CsCl-type TlYb by r²SCAN -> V/N 27 Å³ per atom; vs observed: volume = 28.00 Å³/atom (diffraction)
Al$_3$Co$_2$Na$_5$O$_{10}$ (space group R$\bar{3}$m) by r2SCAN+rVV10 -> V/N 9 Å³ per atom